First-principles data

When bulk Ag2Se (P212121) is measured, the band gap is 0.2 eV (polycrystal). orthorhombic Ag₂Se (0 1 0) (Cmcm, orthorhombic) (15.5-Å-thick slab) was studied in PBE, where its calculated minimum direct band gap equals 0.770 eV.

Within r2SCAN, rhombohedral ZnSnBi₂ (11-20) (R3m, rhombohedral) (4.6-Å-thick slab) is found to have a calculated minimum direct band gap of 0.753 eV.